DFT results

According to PET-MAD-S 1.6 (machine-learned potential), Nb1 Ta1 V1 W9 (Imm2) has a bulk modulus K of 211 GPa.

When BaSnO3 (Pm-3m) is measured, the bulk modulus is 178 GPa (cubic perovskite, powder, high-pressure x-ray diffraction). At the r²SCAN level, cubic BaSnO3 (Pm-3m) shows a bulk modulus K of 158 GPa.